DFT results

SCAN predicts that BaSi7P10 (No. 1) has a calculated energy gap of 0.97 eV.

DFT-LDA gives the magnesium cadmium mercury telluride Mg2Cd2HgTe5 (No. 8) (+2% biaxial strain in the (001) plane, other dimensions held) a m_e* of 0.08 m_0.

r²SCAN-L predicts that C15 TiCr2 has a V/N of 13.2 Å^3/atom. Measurements on TiCr2 (P63/mmc) find a volume of 14.05 Å³/atom (diffraction).

optPBE-vdW gives the Ir-Co-Zn compound IrCoZn6 (No. 25) an average DOS within approximately ±0.2 eV of the Fermi level of 0.480 states/eV per atom.

DFT (PBEsol) predicts that the Ti-Ru compound Ti3Ru5 (No. 65) has an average DOS within approximately ±0.2 eV of the Fermi level of 1.022 states/eV per atom.

r2SCAN meta-GGA predicts that chalcopyrite-type ZnSnSb2 (+3% uniaxial strain along [100]) (remark: doubtful: the gap is so narrow that the bands may be crossed or inverted) has a calculated direct band gap of 0.046 eV. Experiment gives unstrained ZnSnSb2 (chalcopyrite, I-42d) a band gap of 0.4 eV (298 K).

DFT (PBEsol) predicts that the titanium platinum nickel silicide TiPtNi2Si4 (No. 6) (-1% uniaxial strain along [001]) has an average DOS within approximately ±0.2 eV of the Fermi level of 0.572 states/eV per atom.

HSE06 hybrid DFT predicts that Ge3Se2S (No. 38) (-1.6% biaxial strain in the (001) plane) has a calculated energy gap of 0.00 eV.

r²SCAN+rVV10 predicts that BaRhO6I (P312) (at 10 GPa) has a m_e* of 1.20 m_0.

HSE06 hybrid DFT predicts that MnP-type MoAs (Pnma) (+0.75% uniaxial strain along [010]) has an average DOS within approximately ±0.2 eV of the Fermi level of 0.352 states/eV per atom, a ΔE vs. the undeformed cell of 0.570 meV atom⁻¹ and a uniaxial normal stress (compression negative) of 1.614 GPa.

DFT (PBEsol) predicts that Fe14CoNi (I4/mmm) (-1% biaxial strain in the (001) plane) has an average DOS within approximately ±0.4 eV of the Fermi level of 0.953 states/eV per atom, a spin polarization ratio near the Fermi energy of 6.04 %, a highest spin moment of any atom of 2.388 μB, a ΔE vs. the undeformed cell of 2.070 meV atom⁻¹ and an avg. in-plane stress (+ = tension) of -2.643 GPa.

MACE-MPA-0 (machine-learned potential) predicts that SrMg2As2O8 (No. 148) has a V/N of 12.6 Å^3/atom.

vdW-DF2 gives the barium tungsten oxide BaWO4 (No. 141) an E_form of -3.04 eV per atom. When BaWO4 (I41/a) is measured, the formation enthalpy is -407.7 kcal/mol (298 K).

DFT (PBEsol) predicts that Tl2Ga2S3Te (No. 6) has a V/N of 24.2 Å^3/atom.

SevenNet-0 (machine-learned potential) predicts that Ag2FeCuP2O8 (P-4) (+3% uniaxial strain along [001]) (remark: doubtful: it relaxed to a cell whose proportions differ from the given one's by over 8%) has a V/N of 14.7 Å^3/atom.

r²SCAN-L gives the zinc lead titanium nitride ZnPbTi4N2 (No. 187) (-0.8% biaxial strain in the (0001) plane) an average DOS within approximately ±0.2 eV of the Fermi level of 0.588 states/eV per atom.

r2SCAN meta-GGA predicts that the Co-Ag compound CoAg (No. 129) (remark: doubtful: it relaxed to a cell whose proportions differ from the given one's by over 8%; without LO-TO splitting) has a highest phonon wavenumber at q = 0 (without LO–TO splitting) of 273 cm⁻¹.

r2SCAN meta-GGA predicts that Ag2Zn2AlGaTe6 (No. 1) (remark: doubtful) has a harmonic average of the effective mass of holes over crystal directions of 0.632 m_0.

MACE-MPA-0 (machine-learned potential) predicts that the Hf-Mo-Cd compound Hf2MoCd (No. 123) (on the lattice of Hf2MoIn) has a G_Hill of 60.38 GPa, a VRH Young's modulus of 156.7 GPa, a second-order elastic constant C11 of 212.7 GPa, a second-order elastic constant C12 of 81.72 GPa, a second-order elastic constant C13 of 101.1 GPa and a second-order elastic constant C33 of 172.3 GPa.

vdW-DF predicts that Fe4Pd4Pt5 (I4/m) has a magnetization M of 1.17 μ_B/atom.

r2SCAN meta-GGA predicts that the zinc aluminum oxide ZnAl2O4 (No. 141) (on the lattice of ZnV2O4) has a strong-absorption onset (α = 10 μm⁻¹) of 5.148 eV, a power reflection coefficient at 589 nm of 8.335 %, an index of refraction n for 589 nm light of 1.812, a k (589 nm) of 0.000, an index of refraction n for 193 nm light of 1.997 and a k (193 nm) of 0.260. Experimentally, unstrained ZnAl2O4 (spinel, Fd-3m) has a refractive index of 1.805 (at 589 nm).

DFT (PBEsol) predicts that the barium lanthanum iridium oxide Ba2LaIrO6 (No. 12) has an average DOS within approximately ±0.2 eV of the Fermi level of 0.352 states/eV per atom, a spin polarization ratio near the Fermi energy of -90.90 % and a highest spin moment of any atom of 0.839 μB.

r2SCAN meta-GGA predicts that YScCO (No. 166) has a second-order elastic constant C13 of 93.74 GPa, a second-order elastic constant C33 of 248.3 GPa, a second-order elastic constant C44 of 65.14 GPa, a Poisson's ratio (Voigt–Reuss–Hill average) of 0.276, a longitudinal wave velocity of the polycrystalline aggregate of 7.437 km s⁻¹ and a transverse wave speed c_T in a polycrystalline solid of 4.136 km s⁻¹.

r²SCAN+D4 predicts that the Mg-Zn-Al compound Mg2ZnAl (No. 99) (remark: doubtful: it includes the strain energy of another functional's geometry) has an E − E(P63/mmc) of -18.67 meV atom⁻¹.